LuScSe4 [P4/nmm], 4 + 4 superlattice by DFT-r2SCAN => electronic DOS in a window of about ±0.4 eV centered on the Fermi energy 0.150 states/eV per atom
CoMnSi [Pnma] by DFT-PBEsol => lattice parameter a 5.613 Å, lattice parameter b 3.599 Å, c 6.778 Å, density ρ 6.888 g/cm^3, ⟨dNN⟩ 2.308 Å, average distance d_avg from Mn to the 15 nearest atoms 2.703 Å; vs expt.: a = 5.835 Å (powder, Guinier X-ray diffraction, on the paper's own axes)
CoGe [Pnma] by DFT (LDA) => electronic DOS in a window of about ±0.4 eV centered on the Fermi energy 0.841 states/eV per atom
CdHgS2 [R-3m] by DFT-r2SCAN => calculated band gap 0.00 eV
Pd₂FeMg [Pmmm] by PET-OMat-S (machine-learned potential) (remark: not the ground state) => θD from the mean sound velocity 301.9 K
Ta₂Ti₂GeSi [P4mm] by DFT-PBEsol => electronic DOS in a window of about ±0.4 eV centered on the Fermi energy 0.599 states/eV per atom
Ba2CPNBr2 [Cm] by DD-RSH-CAM => strong-absorption onset (α = 10 μm⁻¹) 4.723 eV, reflectivity at 589 nm 9.888 %, refractive index n (λ = 589 nm) 1.917, optical extinction coefficient at a wavelength of 589 nm 0.000, refractive index n (λ = 193 nm) 1.805, optical extinction coefficient at a wavelength of 193 nm 0.489
Ru₄HgCdP₂ [C2/m], superlattice, 2/2 stacking by PET-OMat-S (machine-learned potential) => atomic volume 15.7 Å3/atom
AlTi₂HfN [Cmcm] by PET-OMat-S (machine-learned potential) => GH 95.32 GPa, E_Hill 233.2 GPa, Γ-point frequency of the computational cell's topmost phonon branch 569.3 cm^-1, VRH Poisson's ratio 0.223, polycrystalline P-wave velocity 6.175 km s⁻¹, transverse sound velocity vt of the polycrystalline aggregate 3.687 km s⁻¹
TiHfGe₄ [Amm2] by DFT-r2SCAN => lattice parameter a 3.710 Å, lattice parameter b 3.722 Å, c 14.71 Å, density ρ 8.454 g/cm^3, ⟨dNN⟩ 2.635 Å, average distance d_avg from Hf to the 10 nearest atoms 2.863 Å
Ni2N [Pnnm] by DFT-PBEsol => density ρ 7.840 g/cm^3, ⟨dNN⟩ 1.861 Å, lattice parameter a 4.196 Å, lattice parameter b 4.790 Å, c 2.769 Å, average distance d_avg from Ni to the 3 nearest atoms 1.909 Å
GaYCO [P6₃mc] by DFT-HSE06 => calculated band gap 2.51 eV
MoVGe₄ [Cmmm], superlattice, 1/1 stacking by DFT-HSE06 => calculated band gap 0.00 eV
La₂Se₃ [P2₁/m] by QSGW => strong-absorption onset (α = 10 μm⁻¹) 3.191 eV, reflectivity at 589 nm 24.74 %, refractive index n (λ = 589 nm) 2.979, optical extinction coefficient at a wavelength of 589 nm 0.024, refractive index n (λ = 193 nm) 2.435, optical extinction coefficient at a wavelength of 193 nm 2.211
GaKS₂ [C2] by DFT-r2SCAN => atomic volume 30.6 Å3/atom
CoTaZr [Fmmm] by DFT-r2SCAN => electronic DOS in a window of about ±0.4 eV centered on the Fermi energy 0.969 states/eV per atom
GaAlCr₄ [P4/mmm], superlattice, 1/1 stacking by PET-OMat-S (machine-learned potential) => GH 90.34 GPa, E_Hill 214.3 GPa, VRH Poisson's ratio 0.186, polycrystalline P-wave velocity 5.918 km s⁻¹, transverse sound velocity vt of the polycrystalline aggregate 3.674 km s⁻¹, θD from the mean sound velocity 518.2 K
Nb2Co3Si [P63/mmc] by DFT (LDA) => electronic DOS in a window of about ±0.4 eV centered on the Fermi energy 1.144 states/eV per atom
Al₃CuSc₂ [P3m1] by DFT-PBEsol => atomic volume 17.3 Å3/atom
Ga₂Al₂WCrTi₄ [P2/m], superlattice, 2/2 stacking by DFT (LDA) => electronic DOS in a window of about ±0.4 eV centered on the Fermi energy 0.724 states/eV per atom, spin polarisation of the electronic states near the Fermi level -16.00 %, largest on-site spin moment 2.600 μB
Al₃CuNiCo [Pmmm], superlattice, 1/1 stacking by DFT-r2SCAN => electronic DOS in a window of about ±0.4 eV centered on the Fermi energy 0.338 states/eV per atom, spin polarisation of the electronic states near the Fermi level -12.07 %, largest on-site spin moment 0.876 μB
Sn₂Au₅Cu₅ [P2], superlattice, 1/1 stacking by SevenNet-0 (machine-learned potential) => GH 10.32 GPa, E_Hill 30.08 GPa, VRH Poisson's ratio 0.457, polycrystalline P-wave velocity 3.182 km s⁻¹, transverse sound velocity vt of the polycrystalline aggregate 0.892 km s⁻¹, θD from the mean sound velocity 119.1 K
TlRbF₂ [Amm2], superlattice, 1/1 stacking by DFT (LDA) (remark: doubtful) => directionally averaged hole effective mass (harmonic mean) 0.703 m₀
Nb₆GeSb [Pm3̄], superlattice, 1/1 stacking by PET-OMat-S (machine-learned potential) => GH 53.90 GPa, E_Hill 145.5 GPa, Γ-point frequency of the computational cell's topmost phonon branch 212.4 cm^-1, VRH Poisson's ratio 0.350, polycrystalline P-wave velocity 5.203 km s⁻¹, transverse sound velocity vt of the polycrystalline aggregate 2.499 km s⁻¹